{"compound": "MgScGaSnN4", "space_group": "Pm", "system": "+1.2% biaxial strain in the (100) plane", "method": "HSE06+D3(BJ)-ATM", "calculated direct band gap [eV]": 2.382}
{"compound": "γ-Ge3N4", "space_group": "Fd-3m", "method": "optB88-vdW", "bulk modulus B0 [GPa]": 195, "experiment": "bulk modulus = 322 GPa (laser ultrasonics)"}